First-principles data

| Compound | Symmetry | System | measured | Method | Result |
|---|---|---|---|---|---|
| Cu₂GaAlO₄ | C2/m | biaxially strained by -1.5% in the (001) plane | - | PBE | cell volume per atom 10.6 Å³/atom |
| beta-BiI | C2/m | +1.5% uniaxial strain along [100], other dimensions held | - | LDA | direction-averaged hole mass mh (harmonic mean) 0.749 m_0 |
| MgCd₃Zn₃Se₇ | R3m | +4.5% biaxial strain in (0001), no Poisson relaxation | - | PBEsol | electron band mass 0.07 m_0 |
| FeCoPdNi | Pmmm | - | FeCoPdNi (alloy, Fm-3m): saturation moment per atom 1.453 μB (50 K, isothermal magnetization) | LAK | magnetic moment per atom 1.48 μ_B/atom |